Calculated properties

Formula, Symmetry, Case, Method, Remark, Theoretical band gap [eV], expt.
GaCuC₄N₄, P-43m, -0.75% uniaxial strain parallel to [111], DD-RSH-CAM, "doubtful: differences from other cells or methods may come from unequal k-meshes, smearings or other settings", 7.35, -
α-silver aluminium oxide, -, -, HSE06, -, 2.83, "band gap 3.2 eV (3-layer polytype, powder, diffuse reflectance)"
ZnPd₆Y, P4/mmm, -, HSE12s, -, 0.00, -
zinc-blende GaSb, F-43m, -, mTASK, -, 0.67, "band gap 0.72 eV (cubic, 300 K)"